DFT results

formula  space group  case  experiment  theory  remark  result
GaAlO3  Cm, #8  under biaxial strain of -3% in the (001) plane  GaAlO3 (alloy, R-3c): band gap 6.45 eV (film, XPS energy-loss onset)  mBJ  -  computed direct band gap 5.388 eV
Hf3ZrN2  Amm2  +2.4% uniaxial strain along [001], other dimensions held  -  PBEsol  -  DOS within ~0.2 eV of EF 0.442 states/eV per atom; energy difference ΔE with respect to the unstrained lattice 9.451 meV per atom; stress along the uniaxial loading direction (positive for tension) 8.190 GPa
TiSi3O8  P3m1, #156  -  -  LDA  doubtful: it includes the strain energy of another functional's geometry  E_f -3.04 eV atom⁻¹
nitratine (sodium nitrate)  -  under biaxial strain of +1.5% in the (0001) plane  -  PBEsol  -  strain perpendicular to the (0001) plane -1.672 %